Calculated properties

monoclinic ZnSb2O6 [C2/m, monoclinic] by DFT-PBEsol → calculated band gap 0.67 eV; vs expt.: ZnSb2O6 (tri-rutile, P42/mnm): band gap = 3.38 eV (single crystal, optical absorption)
tetragonal RbLiSe [P4/nmm, tetragonal], under uniaxial strain of -2.4% in the [100] direction by DFT-PBEsol → strain energy 1.998 meV per atom, applied uniaxial stress (σ > 0 for tension) -1.006 GPa
rhombohedral Hf2VNi3 [R-3m, rhombohedral] by hybrid DFT (HSE06) (remark: doubtful: it includes the strain energy of another functional's geometry) → formation energy from the elements -0.26 eV per atom
Ca2IrO4 [I4/mmm] by BLYP (remark: doubtful: it includes the strain energy of another functional's geometry) → formation energy from the elements -2.05 eV per atom
monoclinic HfZr2VN4 [Cm, monoclinic], +1.5% strain along the [100] axis, no transverse cell relaxation by HISS → calculated band gap 0.00 eV
FePtNi2 [P4/mmm] by rSCAN → density of electronic states g(E) within roughly 0.2 eV on either side of the Fermi level 0.579 states/eV per atom, spin polarisation near the Fermi level -52.27 %, maximum local spin moment 3.287 μB
hexagonal W2AlC [P6_3/mmc, hexagonal], under +2.25% shear between [11-20] and [0001] by hybrid DFT (HSE06) → calculated band gap 0.00 eV
tetragonal CoSe [I4/m, tetragonal] by r2SCAN+SOC → density of electronic states g(E) within roughly 0.2 eV on either side of the Fermi level 0.737 states/eV per atom
cubic WIrNi4 [F-43m, cubic], -0.5% isotropic strain within the (001) plane by DFT (r2SCAN) → density of electronic states g(E) within roughly 0.2 eV on either side of the Fermi level 1.020 states/eV per atom, strain energy 0.997 meV per atom, half-trace of the in-plane stress tensor (compression negative) -2.570 GPa
monoclinic C10H10Cl4N2Pt [C2/m, monoclinic] by r2SCAN+D3(BJ) → d_min(C–first shell) 1.078 Å, first-shell C bond distance (max.) 1.472 Å
trigonal Ga2AlAs2P [P3m1, trigonal] by DFT (r2SCAN) → formation energy from the elements -0.52 eV per atom
tetragonal V2GaS4 [I4_1/amd, tetragonal], under uniaxial strain of +2% in the [110] direction by DFT (r2SCAN) → magnetic moment per atom 0.00 μB/atom